DFT results

According to HSE06+D3(BJ), monoclinic PtPdSe4 [C2/m] ((100) plane strained biaxially by +1.5%, remaining dimensions unchanged) has a theoretical energy gap of 0.00 eV.

According to HSE06, SrGaAlS4 [P4/nbm] has a theoretical energy gap of 3.72 eV.

At the HSE06 level, sinoite (Si2N2O) shows a theoretical energy gap of 6.58 eV.

At the rev-vdW-DF2 level, monoclinic TlSrFCl2 [P2_1/m] (in the unit cell of TlCdFCl2) shows a theoretical energy gap of 4.00 eV.

At the evGW@r2SCAN level, ilmenite-type ZnSnO3 shows a theoretical energy gap of 4.06 eV. When it is measured, the band gap is 3.7 eV (powder, optical absorption).

According to HSE06, monoclinic K2Li2PtO4 [C2/m] (uniaxial strain ∥ [001]: -0.5%) has a theoretical energy gap of 3.13 eV.

According to DD-r2SCANH, tetragonal BiNbO4 [I4_1/a] has a theoretical energy gap of 4.57 eV. Experimentally, BiNbO4 (phase not stated) has a band gap of 2.6 eV.

According to r2SCAN50, trigonal In2Ga2S3Se [P3m1] (pressurized to 1.5 GPa) has a theoretical energy gap of 4.06 eV.

At the TPSSh level, wurtzite GaAs [P63mc] (+3% biaxial strain in the (11-20) plane) shows a theoretical energy gap of 0.55 eV. As measured, unstrained GaAs (F-43m) has a band gap of 1.42 eV (300 K, bulk).

At the TASK level, orthorhombic ordered TlI0.5Cl0.5 [Amm2] (-0.5% (001) biaxial strain) shows a theoretical energy gap of 3.25 eV.

According to PBEsol, orthorhombic Sr2OIBr [Ima2] (-0.75% (100) biaxial strain) has a theoretical energy gap of 3.49 eV.

According to DD-PBE0+SOC, orthorhombic Pb3SeTe2 [Immm] has a theoretical energy gap of 0.00 eV.